Calculated properties

| Crystal | Space group | Case | Functional | Result | observed |
|---|---|---|---|---|---|
| ordered MgS0.5Se0.5 | R-3m | As_S defect, 1 in every 8 substituted | GGA-PBEsol | unit-cell parameter a 3.775 angstrom; unit-cell parameter c 36.91 angstrom; ⟨d⟩ from the doped site to its 6 NNs 2.671 angstrom; change in cell volume per atom 1.166 % | - |
| zinc metasilicate | Imm2 | N_O defect (site 4 of 4), 8.33% N doping | r²SCAN | unit-cell parameter a 2.758 angstrom; b lattice parameter 10.84 angstrom; unit-cell parameter c 5.881 angstrom; ⟨d⟩ from the doped site to its 3 NNs 1.809 angstrom; change in cell volume per atom 1.063 % | - |
| orthorhombic calcium hydride | - | Sc_Ca defect, 1 in every 8 substituted | r²SCAN | unit-cell parameter a 5.797 angstrom; b lattice parameter 3.528 angstrom; unit-cell parameter c 6.674 angstrom; ⟨d⟩ from the doped site to its 9 NNs 2.196 angstrom; change in cell volume per atom -3.913 % | - |
| CsCl-type ScRu | - | - | GGA-PBEsol | unit-cell parameter a 3.169 angstrom; theoretical density 7.622 g/cm³; nearest-neighbor distance averaged over all atoms 2.744 angstrom; mean interatomic distance between scandium and its 8 nearest neighbouring atoms 2.744 angstrom | a = 3.203 Å (CsCl type), density = 7.4 g/cm³ (B2) |
| Cu4Al | R-3m | - | GGA-PBE | unit-cell parameter a 2.661 angstrom; unit-cell parameter c 31.08 angstrom; theoretical density 7.350 g/cm³; nearest-neighbor distance averaged over all atoms 2.571 angstrom; shortest nearest-neighbor distance 2.557 angstrom | - |
| VTiCN | R3m | - | DFT-LDA | unit-cell parameter a 2.923 angstrom; unit-cell parameter c 14.38 angstrom; theoretical density 5.845 g/cm³; nearest-neighbor distance averaged over all atoms 2.055 angstrom; shortest nearest-neighbor distance 2.033 angstrom | - |
| TaNbW2S8 | Pmm2 | Bi_S defect (next to 1 Ta and 2 W), 6.25% Bi doping | PBE+D3(BJ) | unit-cell parameter a 3.215 angstrom; b lattice parameter 12.33 angstrom; unit-cell parameter c 5.556 angstrom; ⟨d⟩ from the doped site to its 3 NNs 2.990 angstrom; change in cell volume per atom 1.619 % | - |
| Ga2AlAs3 | P21 | - | r²SCAN | unit-cell parameter a 3.999 angstrom; b lattice parameter 6.589 angstrom; unit-cell parameter c 10.57 angstrom | - |
| RbTlO | P4/nmm | N_O defect, 1 in every 8 substituted | GGA-PBEsol | unit-cell parameter a 5.117 angstrom; unit-cell parameter c 6.957 angstrom; average nearest-neighbor distance at the doped site 2.031 angstrom; change in cell volume per atom -1.767 % | - |
| GeSiO4 | C2221 | F substituting for O (site 2 of 2), 1 in 16 | GGA-PBE | unit-cell parameter a 7.478 angstrom; b lattice parameter 7.131 angstrom; unit-cell parameter c 7.379 angstrom; ⟨d⟩ from the doped site to its 2 NNs 2.107 angstrom; change in cell volume per atom 6.915 % | - |
| TaVO5 | P2_1/m | - | r²SCAN | unit-cell parameter a 3.916 angstrom; b lattice parameter 3.722 angstrom; unit-cell parameter c 12.40 angstrom; theoretical density 5.732 g/cm³; nearest-neighbor distance averaged over all atoms 1.796 angstrom; conventional unit-cell parameter β 90.08 deg | - |
| molybdenum disulphide | - | freestanding sheet | GGA-PBEsol | unit-cell parameter a 3.140 angstrom; vertical distance between the top and bottom atoms 3.119 angstrom | - |
| TiTaNb2N4 | P3m1 | Bi_Ta defect, 1 in every 4 substituted | r²SCAN | unit-cell parameter a 2.989 angstrom; unit-cell parameter c 11.03 angstrom; ⟨d⟩ from the doped site to its 6 NNs 2.394 angstrom; change in cell volume per atom 3.010 % | - |
| h-TiAl2 | - | Ta_Ti defect, 1 in every 12 substituted | GGA-PBE | unit-cell parameter a 3.935 angstrom; b lattice parameter 12.19 angstrom; unit-cell parameter c 4.000 angstrom; ⟨d⟩ from the doped site to its 12 NNs 2.847 angstrom; change in cell volume per atom 0.110 % | - |
| MoSiC2 | P-4m2 | - | GGA-PBE | unit-cell parameter a 3.140 angstrom; unit-cell parameter c 4.812 angstrom | - |
| MnP-type palladium monosilicide | - | - | GGA-PBE | unit-cell parameter a 5.616 angstrom; b lattice parameter 3.461 angstrom; unit-cell parameter c 6.194 angstrom | a = 5.599, b = 3.381, c = 6.133 Å (diffraction, on the paper's own axes) |